We ran DFT (LDA) on Sn7Si (space group P3m1) and found that its volume is 31.1 Å³ per atom.
When cubic CsPbBr3 (space group No. 221) is calculated with MACE-MPA-0 (machine-learned potential), the volume is 43.5 Å³ per atom. Measurements on it find a volume of 40.45 Å³/atom (diffraction).
When a two-dimensional crystal of CaCdCl4 (uniaxial strain of +1.5% in the sheet plane, transverse to the shortest primitive vector) is calculated with revPBE+D3, the electron affinity is 3.99 eV.
We ran DFT (r2SCAN) on WC-type MoN (under uniaxial strain of +2% in the [1-100] direction, other dimensions fixed) (remark: without LO-TO splitting) and found that its top optical phonon is 483 cm⁻¹.
When monoclinic Ca2Ag3Ga3 (space group No. 6) (under biaxial strain of -1.5% in the (010) plane) is calculated with PET-OMat-S (machine-learned potential), the energy relative to the unstrained cell is 2.131 meV/atom and the mean in-plane stress, positive in tension is -1.065 GPa.
When Sn2Si4C5Ge (space group Cm) is calculated with rev-vdW-DF2, the density of states within about 0.4 eV of the Fermi level is 0.110 states/eV per atom.
When rhombohedral ordered InP0.2As0.8 (space group No. 160) ([11-20], [1-100] shear strain component = +2.25%) is calculated with PBE+D4, the theoretical band gap is 0.00 eV.
When rhombohedral Y3GaAl4O12 (space group No. 146) is calculated with SevenNet-l3i5 (machine-learned potential), the lowest optical phonon at the zone centre (negative if imaginary) is 100.4 cm⁻¹.
We ran DFT (PBEsol) on SnO2 (space group P3221) and found that its energy of formation is -1.37 eV per atom. Experimentally, SnO2 (tetragonal, P42/mnm) has a formation enthalpy of -581 kJ/mol (293 K).
We ran DFT (r2SCAN) on In2NiAg (space group F-43m) and found that its lowest optical phonon at the zone centre (negative if imaginary) is 56.08 cm⁻¹.
We ran DFT (PBEsol) on orthorhombic ordered Hf0.5Ti0.5Si (space group No. 31) (remark: doubtful: it includes the strain energy of another functional's geometry) and found that its energy of formation is -0.86 eV per atom.
We ran WC on cubic NbC (space group No. 216) (pressurized to 10 GPa) and found that its density of states within about 0.2 eV of the Fermi level is 0.469 states/eV per atom and its mean Fermi velocity is 5.628 10⁵ m/s.
We ran DFT (r2SCAN) on glaserite-type K1.5Na0.5SeO4 (space group No. 164) (under uniaxial strain of +3% in the [1-100] direction, other dimensions fixed) and found that its theoretical smallest direct gap is 4.641 eV.
When orthorhombic Nb3VCN3 (space group No. 25) (under uniaxial strain of +2% in the [010] direction) is calculated with DFT (r2SCAN), the density of states within about 0.2 eV of the Fermi level is 0.546 states/eV per atom.
When orthorhombic Fe5Co6Pt (space group No. 47) ([100], [001] shear strain component = +3.6%) is calculated with DFT (LDA), the net moment is 1.89 μB per atom.
We ran PBE+D3(BJ) on ZnCd3Se4 (space group I-42m) and found that its lattice constant a is 6.397 Å, its lattice constant c is 9.165 Å, its density is 6.363 g/cm³, its mean distance to the nearest neighbour is 2.621 Å, its shortest distance from Zn to its first shell of neighbours is 2.560 Å and its longest distance from Zn to its first shell of neighbours is 2.560 Å.
When cubic SrTiO3 (under biaxial strain of +0.75% in the (001) plane) is calculated with DFT (r2SCAN), the energy relative to the unstrained cell is 1.517 meV/atom and the mean in-plane stress, positive in tension is 2.839 GPa.
When monoclinic ordered TiGe0.5Si1.5 (space group No. 5) ([100], [010] shear strain component = +2.25%) is calculated with DFT (PBE), the theoretical band gap is 0.00 eV.
We ran DFT (r2SCAN) on AlZr2NbO8 (space group I-4) (-2% uniaxial strain along [001]) and found that its mean transverse strain is 0.397 %.
We ran DFT (PBEsol) on orthorhombic ZrTaGe2 (space group No. 25) (pressurized to 10 GPa) and found that its longest distance from Zr to its first shell of neighbours is 3.016 Å and its change in volume is -5.867 %.
When a sheet of InSe (+0.8% uniaxial strain in its plane, at right angles to a shortest lattice vector) is calculated with HSE06@PBE, the theoretical smallest direct gap is 2.018 eV.
We ran PET-MAD-S 1.6 (machine-learned potential) on tetragonal MgF2 and found that its volume is 10.8 Å³ per atom. In the lab, it shows a volume of 10.73 Å³/atom (diffraction).
We ran DFT (r2SCAN) on cubic InF3 (space group No. 221) (-3.6% biaxial (001) strain at constant perpendicular cell length) and found that its theoretical smallest direct gap is 5.870 eV. Measurements on unstrained InF3 (R-3c) find a band gap of 8.2 eV.
When SnSiGe8C2 (space group Cm) is calculated with DFT (PBEsol), the lattice constant a is 19.89 Å, the lattice constant b is 3.796 Å, the lattice constant c is 6.579 Å, the density is 5.325 g/cm³, the mean distance to the nearest neighbour is 2.208 Å and the β of the conventional cell is 109.3 °.